LiTa2WB6 [Amm2] was studied in PBE, where its E_f equals -0.53 eV per atom.
Mn3Ge2Sb [P-6m2] was studied in r2SCAN, where its largest local moment equals 3.04 μ_B, its J_s equals 0.00 T, its abs(P(E_F)) equals 0.0 % and its energetic preference for ferromagnetism over the lowest-lying alternative ordering equals -20 meV per magnetic atom.
Within r2SCAN, monoclinic K3Cu2AgP2 [C2/m, No. 12] is found to have an E_f of -0.42 eV per atom.
Within r²SCAN+rVV10, cubic Lu2ZnS4 [Fd-3m, No. 227] is found to have an E_f of -1.92 eV per atom.
ScPt2Al [Pnma] was studied in r2SCAN, where its E_f equals -1.17 eV per atom.
Within r2SCAN, orthorhombic Rb2OsO4 [Amm2, No. 38] is found to have a net spin moment of 0.00 μ_B/atom.
Within r2SCAN, tetragonal Fe3Co3Si2 [P-4m2, No. 115] is found to have an E_f of -0.38 eV per atom.
B2 NiGa [Pm-3m] was studied in r2SCAN, where its density equals 8.95 g/cm^3, its energy relative to competing phases equals 40 meV/atom, its crystal binding energy relative to isolated atoms equals 4.11 eV per atom and its density of states at the Fermi energy equals 0.40 per eV per atom.
Within r²SCANh, monoclinic TaMoO4 [P2/c, No. 13] is found to have a theoretical minimum vertical gap between the valence and conduction bands of 2.54 eV and a density of 8.10 g/cm^3.
Within r2SCAN, orthorhombic CrFe2Ge3 [Cmmm, No. 65] is found to have a volume per atom of 14.9 Å³/atom.
cubic Li2AgIn [F-43m, No. 216] was studied in PBE, where its density equals 5.47 g/cm^3, its energy relative to competing phases equals -34 meV/atom, its crystal binding energy relative to isolated atoms equals 2.31 eV per atom and its density of states at the Fermi energy equals 0.33 per eV per atom.
Within HSEsol, orthorhombic KCuThS3 [Cmcm, No. 63] is found to have an E_f of -1.66 eV per atom.
Within HSEsol, InAlP2 [Pmc21] is found to have a net spin moment of 0.00 μ_B/atom.
Within r2SCAN, CsCo2O4 [I-4] is found to have a volume per atom of 19.1 Å³/atom.
Within r2SCAN, monoclinic CoNi5Cu [Cm, No. 8] is found to have a density of 9.25 g/cm^3, an energy relative to competing phases of 45 meV/atom, a crystal binding energy relative to isolated atoms of 4.52 eV per atom and a density of states at the Fermi energy of 1.02 per eV per atom.
orthorhombic CsInBr2 [Amm2, No. 38] was studied in r2SCAN, where its volume per atom equals 38.2 Å³/atom.
trigonal BaCd2Sb2 [P-3m1, No. 164] was studied in HSE06, where its theoretical electronic band gap equals 0.53 eV.
cubic LaMgCu2 [Fm-3m, No. 225] (no spin) was studied in PBE, where its volume per atom equals 20.7 Å³/atom.
Within r²SCANh, monoclinic Ba2LaBiO6 [C2/m, No. 12] is found to have a theoretical minimum vertical gap between the valence and conduction bands of 3.68 eV, a density of 7.06 g/cm^3 and an energy relative to competing phases of -66 meV/atom. When it is measured, the band gap is 1.6 eV (optical absorption).
tetragonal NaMgSb [P4/nmm, No. 129] was studied in rev-vdW-DF2, where its density equals 3.43 g/cm^3 and its energy relative to competing phases equals -110 meV/atom.
Ag3Au5S4 [R-3m] was studied in PBEsol, where its net spin moment equals 0.00 μ_B/atom.
Within PBEsol, Cu2MnAl Heusler alloy [Fm-3m] is found to have a volume per atom of 12.5 Å³/atom. Experimentally, Cu2MnAl (Fm-3m) has a volume of 13.17 Å³/atom (diffraction).
Within PBE, monoclinic Hg2SnF6 [C2/m, No. 12] is found to have an E_f of -1.91 eV per atom.
Within r²SCAN+U, Ca2Cu3Mn3O12 [P-1] is found to have a volume per atom of 11.8 Å³/atom.
Within r²SCAN+rVV10, monoclinic WS4 [Cm, No. 8] is found to have a volume per atom of 20.7 Å³/atom.
orthorhombic Li2ZnSiSe4 [Pna21, No. 33] was studied in HSEsol, where its E_f equals -0.98 eV per atom.
Within r2SCAN, LaPtSn [Imm2] is found to have an E_f of -1.13 eV per atom.
Within TASK, trigonal MgPtTe2Br2 [P3m1, No. 156] is found to have a theoretical electronic band gap of 0.98 eV.
Within PBE, hexagonal Ti3MoSn2B4 [P-6m2, No. 187] is found to have a volume per atom of 12.9 Å³/atom.
hexagonal Sc6RhTe2 [P-62m, No. 189] was studied in PBE, where its volume per atom equals 22.2 Å³/atom. Experiment gives Sc6RhTe2 (P-62m) a volume of 22.00 Å³/atom (diffraction).
tetragonal Ta5OsB4 [P4/mnc, No. 128] was studied in PBE, where its E_f equals -0.67 eV per atom.
Within r²SCAN+rVV10, tetragonal K2CaSnTe4 [I-42m, No. 121] is found to have a density of 4.42 g/cm^3, an energy relative to competing phases of 31 meV/atom and a crystal binding energy relative to isolated atoms of 3.27 eV per atom.